According to PBEsol, Co3Nb (Pm-3m) (cell parameters taken from NbIr3) has an elastic stiffness coefficient c12 of 50.19 GPa, an elastic stiffness coefficient c44 of 74.20 GPa and a largest on-site spin moment of 0.824 Bohr magnetons.
According to PBEsol, Al2Ga2AsSb3 (R3m) (ε = -2.25% along [0001], all other strain components zero) has a lowest zone-center optical phonon frequency (negative if imaginary) of 35.27 cm^-1.
At the r2SCAN level, α-Zr (P63/mmc) (uniaxial strain ε = +1% along [0001]) (remark: without LO-TO splitting) shows a highest Γ-point phonon frequency of 136 cm^-1.
According to r2SCAN, L12 Rh3Hf (-3.6% biaxial strain parallel to (001)) has an average DOS within approximately ±0.2 eV of the Fermi level of 0.833 states/eV per atom, an average v_F of 4.622 10⁵ m/s, a strain energy per atom of 48.59 meV atom⁻¹ and a mean biaxial stress (tension positive) of -15.04 GPa.
According to MACE-MPA-0 (machine-learned potential), As2FeAlO6 (C2/m) has a V/N of 11.9 A^3/atom.
According to PBE, Bi2Ca2Ba (P-3m1) has a m_e* of 0.48 mₑ.
According to PBEsol, AlRh2Ti (P4/mmm) has an average DOS within approximately ±0.2 eV of the Fermi level of 0.836 states/eV per atom and an average v_F of 2.930 10⁵ m/s.
According to PBEsol, TaSiGe2 (P-4m2) has a mass density of 6.404 g cm⁻³, an average nearest-neighbor distance of 2.438 angstrom, a lattice parameter along the a axis of 3.886 angstrom, a cell parameter along the c axis of 6.085 angstrom and an average Ta-site bond length (4 nearest neighbors) of 2.530 angstrom.
At the PBE level, LiMgC12 (P6/mmm) shows an average DOS within approximately ±0.4 eV of the Fermi level of 0.162 states/eV per atom, a G_Hill of 111.9 GPa, a Young's modulus (Voigt–Reuss–Hill average) of 272.0 GPa, an elastic stiffness coefficient c11 of 870.2 GPa, an elastic stiffness coefficient c12 of 142.1 GPa and an elastic stiffness coefficient c13 of 10.71 GPa.
At the PBE level, Nb3HfSi3Ge (Pm) (uniaxial strain ε = -0.5% along [010]) shows a V/N of 16.2 A^3/atom.
At the LDA level, SnGeS2 (P4/nmm) shows a lowest zone-center optical phonon frequency (negative if imaginary) of 28.67 cm^-1.
According to HSE06@PBE, AlB7N8 (Fmm2) has a calculated minimum direct energy gap of 5.122 eV.
At the PBE level, Ni2Ge (Pnma) (-0.75% biaxial strain parallel to (010)) shows a lattice parameter along the a axis of 5.120 angstrom, a unit-cell edge length b of 3.869 angstrom, a cell parameter along the c axis of 7.219 angstrom, a mass density of 8.825 g cm⁻³, an average nearest-neighbor distance of 2.394 angstrom and a shortest Ni nearest-neighbour distance of 2.375 angstrom.
At the PBEsol level, NaSbS2 (R-3m) shows an elastic stiffness coefficient c33 of 64.63 GPa, an elastic stiffness coefficient c44 of 26.94 GPa, a polycrystalline Poisson's ratio ν (Hill average) of 0.252, a longitudinal wave velocity of the polycrystalline aggregate of 4.652 km s⁻¹, a polycrystalline transverse sound velocity of 2.680 km s⁻¹ and a Θ_D (elastic) of 314.4 K.
At the PBE+U level, CuCdCl4 (I-4) shows a largest on-site spin moment of 0.557 Bohr magnetons.
At the MACE-MPA-0 (machine-learned potential) level, ZrSiO4 (Pmn21) shows a V/N of 10.5 A^3/atom. Measurements on ZrSiO4 (I41/amd) find a volume of 10.94 Å³/atom (diffraction).